DFT results

compound & space group & method & remark & result & measured \\
\hline
SrCa3P2I2 & R-3m & r²SCAN & - & enthalpy of formation -1.64 eV per atom & - \\
Ru3BiSb5 & Pmn21, no. 31 & HSE06 & - & calculated bandgap 0.43 eV & - \\
Ni3RhPt2 & P2/m, no. 10 & r²SCAN & - & net spin moment 0.71 μB/atom & - \\
cubic La2O3 & Ia-3 & HSE06 & - & atomic volume 18.3 Å³ per atom & volume 18.62 Å³/atom (diffraction) \\
(011)-oriented WRe2Fe2CoP3 surface & Pnma, no. 62 & r²SCAN & - & WF 4.43 eV & - \\
BaCu9Al2 & I41/amd, no. 141 & r²SCAN & - & net spin moment 0.00 μB/atom & - \\
Zr2Ti2N3 & C2/m, no. 12 & r²SCAN & - & modulus of elasticity in shear 128 GPa; E-modulus 321 GPa & - \\
InNHF & P21, no. 4 & HSE06+D3 & - & atomic volume 10.9 Å³ per atom & - \\
Ag2GeTe3 & Cc & r2SCAN+rVV10 & - & enthalpy of formation -0.06 eV per atom & - \\
wolframite InTaO4 & P2/c & HSE06 & - & enthalpy of formation -2.45 eV per atom & - \\
Ta2Ni5Pd & P4/mmm, no. 123 & r²SCAN & - & calculated bandgap 0.00 eV & - \\
Bi3SbTe6 & P21/m & r2SCAN+rVV10 & - & bulk modulus B0 26 GPa & - \\
CuMo4O12 & P-1 & r2SCAN+U & - & net spin moment 0.00 μB/atom & - \\
Pd5Pb & P-3m1, no. 164 & r²SCAN & - & modulus of elasticity in shear 36 GPa; E-modulus 101 GPa & - \\
KDyP2O7·2H2O & P21/c, no. 14 & DD-RSH-CAM & 4f levels left out & calculated bandgap 9.61 eV & - \\
CuBeGaSeS2 & Cc, no. 9 & r2SCAN+rVV10 & - & atomic volume 17.9 Å³ per atom & - \\